Ca2Hf7O16 (R-3): calculated and measured properties

### Volume
| source | value | notes |
|---|---|---|
| r2SCAN | 12.18 Å³/atom | calculated |
| PBE0 | 12.21 Å³/atom | calculated |
| PBEsol | 11.95 Å³/atom | calculated |
| SevenNet-0 (machine-learned potential) | 12.37 Å³/atom | calculated |
| r2SCAN+rVV10 | 12.09 Å³/atom | calculated |
| HSE06 | 12.2 Å³/atom | calculated |
| lab | 12.21 Å³/atom | diffraction |

### Density
| source | value | notes |
|---|---|---|
| HSE06 | 8.63 g/cm³ | calculated |
| PBE0 | 8.63 g/cm³ | calculated |
| r2SCAN+rVV10 | 8.71 g/cm³ | calculated |
| r2SCAN | 8.64 g/cm³ | calculated |
| lab | 8.346 g/cm³ | powder |

### Lattice constant a
| source | value | notes |
|---|---|---|
| r2SCAN | 6.304 Å | calculated |
| lab | 6.329 Å | powder, X-ray diffraction |
| lab | 6.329 Å | diffraction |

### Lattice constant c
| source | value | notes |
|---|---|---|
| r2SCAN | 26.29 Å | calculated |
| lab | 26.396 Å | powder, X-ray diffraction |